- Pt3V2 (I4/mmm, no. 139): PET-OMAD-S (machine-learned potential) average volume per atom 14 Å³ per atom
- wurtzite HgTe (P63mc): Stillinger-Weber (force field) average volume per atom 34 Å³ per atom; vs expt.: HgTe (F-43m): volume = 33.85 Å³/atom (diffraction)
- Ga2Al4AsSb5 (P3m1): PBEsol average volume per atom 28 Å³ per atom
- YAB (YAl3B4O12) (R32), at 8 GPa: r²SCAN average volume per atom 9 Å³ per atom; vs expt.: YAl3B4O12 (R32) at ambient pressure: volume = 9.03 Å³/atom (diffraction)
- CuPt (Pm-3m, no. 221): r²SCAN average volume per atom 13 Å³ per atom
- MgS4Ta2 (Imm2, no. 44), at 4 GPa: SevenNet-0 (machine-learned potential) average volume per atom 18 Å³ per atom
- Ge5NbSiTi2 (C2, no. 5), at 4 GPa: r²SCAN average volume per atom 15 Å³ per atom
- NbO2 (Pbca): PET-OMAD-S (machine-learned potential) average volume per atom 12 Å³ per atom; vs expt.: NbO2 (I41/a): volume = 11.59 Å³/atom (diffraction)
- CuFe2IO6 (R3, no. 146): PBEsol (remark: not the ground state) average volume per atom 11 Å³ per atom
- LiSbO3 (lithium antimonate) (R-3c, no. 167): PBEsol average volume per atom 10 Å³ per atom; vs expt.: LiSbO3 (Pnna): volume = 10.78 Å³/atom (diffraction)
- InSe (C2/m), +1% uniaxial strain along [100]: r2SCAN+D3(BJ) (remark: doubtful: it relaxed to a cell whose proportions differ from the given one's by over 8%) average volume per atom 27 Å³ per atom
- Co2Ni3Pd3 (Pm, no. 6): PBEsol average volume per atom 12 Å³ per atom
- Ir3Ni4 (C2/m, no. 12): PET-OMat-S (machine-learned potential) average volume per atom 12 Å³ per atom
- Mg2NiO4 (Imma, no. 74): PET-OMAD-S (machine-learned potential) average volume per atom 10 Å³ per atom
- CrFe (Pmma): PBEsol average volume per atom 11 Å³ per atom
- CoGeTi (Pnma, no. 62): PET-OMat-S (machine-learned potential) average volume per atom 14 Å³ per atom